Computed values

| Compound | Space group | Case | Method | Result | experiment |
|---|---|---|---|---|---|
| hafnium zirconate (HfZrO$_{4}$) | #12 | - | DFT-HSE06 | calculated E$_{g}$^dir 6.019 eV | - |
| BiAuTe$_{2}$ | #166 | - | r2SCAN0 | calculated E$_{g}$^dir 2.341 eV | - |
| Cs$_{5}$AgCl$_{4}$ | #139 | -1.6% uniaxial strain parallel to [001] | r2SCAN+SOC | calculated E$_{g}$^dir 1.664 eV | - |
| YSI | #59 | - | r2SCAN+D3(BJ) | calculated E$_{g}$^dir 3.040 eV | - |
| NaRhO$_{2}$ | #160 | - | WC | calculated E$_{g}$^dir 1.203 eV | NaRhO2 (R-3m): band gap 1.8 eV (298 K, UV-vis diffuse reflectance) |
| BaAgP | #187 | -4.5% strain along the [0001] axis, no transverse cell relaxation | DFT-HSE06 | calculated E$_{g}$^dir 1.530 eV; ΔE vs. the undeformed cell 16.16 meV per atom; uniaxial tensile stress (negative in compression) -4.415 GPa | - |
| SrCaO$_{4}$ | #5 | under biaxial strain of -1.5% in the (001) plane | PBE0 | calculated E$_{g}$^dir 6.327 eV | - |
| alpha-PbO | P4/nmm | +1.6% uniaxial strain along [100], other dimensions held | r2SCAN+rVV10 | calculated E$_{g}$^dir 2.659 eV | unstrained PbO (P4/nmm): smallest direct gap 2.84 eV (300 K, optical absorption) |